DFT results

DFT-PBE gives Cs2LaIO6 in No. 225 a computed minimum direct energy gap of 1.86 eV.

DFT-HSE06 predicts that Rb3Er(PO4)2 in No. 164 (remark: 4f levels left out) has a computed minimum direct energy gap of 6.86 eV.

In experiments on BaGa2SnSe6 (trigonal, R3), the band gap is 1.95 eV. DFT-HSE06 predicts that BaGa2SnSe6 in No. 15 has a computed minimum direct energy gap of 0.40 eV.

HSEsol gives SrAg2GeSe4 in No. 23 a computed minimum direct energy gap of 0.73 eV, a volumetric mass density of 5.77 g/cc and an energy above the convex hull of competing phases of -9 meV atom⁻¹.

As measured, HfO2 (phase not stated) has a smallest direct gap of 5.9 eV. DFT-r2SCAN predicts that HfO2 in P42/nmc has a computed minimum direct energy gap of 5.34 eV.

DFT-HSE06 gives cubic perovskite CsSrF3 a computed minimum direct energy gap of 8.39 eV.

r2SCANh gives melilite-type Ca2MgGe2O7 a computed minimum direct energy gap of 5.35 eV, a volumetric mass density of 3.68 g/cc and an energy above the convex hull of competing phases of 55 meV atom⁻¹.

DFT-HSE06 gives NaLi2AlF6 in No. 2 a computed minimum direct energy gap of 10.37 eV.

In experiments on SrMnO3 (4H hexagonal perovskite, P63/mmc), the band gap is 2.5 eV (film, UV-Vis transmission). r2SCAN+rVV10 predicts that 4H-SrMnO3 in P63/mmc has a computed minimum direct energy gap of 2.46 eV.

DFT-HSE06 gives AcTh2PS4 in I4/mcm a computed minimum direct energy gap of 0.68 eV and a computed E_gap with SO coupling of 0.67 eV.

DFT-PBE gives BaMnSiO4 in No. 173 a computed minimum direct energy gap of 2.01 eV.

DFT-HSE06 gives Cs2TlBiBr6 in Fm-3m a computed minimum direct energy gap of 1.90 eV.

HSE06+D3 predicts that ClO2F in No. 8 has a computed minimum direct energy gap of 5.24 eV and a volumetric mass density of 2.00 g/cc.

r2SCAN+rVV10 predicts that CsAgCd3Te4 in No. 8 (no spin) has a computed minimum direct energy gap of 1.03 eV.

DFT-HSE06 gives BaCrS2 in No. 129 a computed minimum direct energy gap of 1.10 eV.

DFT-r2SCAN gives K2FeO3 in No. 15 a computed minimum direct energy gap of 1.19 eV.

DFT-PBE gives Ca2Hf5O12 in P1 a computed minimum direct energy gap of 4.63 eV.

r2SCAN+U predicts that delafossite CuFeO2 has a computed minimum direct energy gap of 1.04 eV.

DFT-HSE06 predicts that Mg3FeH6 in No. 63 has a computed minimum direct energy gap of 2.60 eV.

r2SCAN+rVV10 predicts that PbAl2GeO6 in No. 148 has a computed minimum direct energy gap of 4.05 eV.

DFT-HSE06 gives Rb3RhH4 in No. 139 a computed minimum direct energy gap of 2.10 eV.

r2SCANh predicts that MnCrO4 in No. 88 has a computed minimum direct energy gap of 1.16 eV and a volumetric mass density of 5.14 g/cc.

DFT-HSE06 gives LiSrBi in No. 62 a computed minimum direct energy gap of 1.07 eV, a volumetric mass density of 5.82 g/cc and an energy above the convex hull of competing phases of -88 meV atom⁻¹.

DFT-HSE06 predicts that KAg2NbSe4 in No. 40 has a computed minimum direct energy gap of 2.16 eV.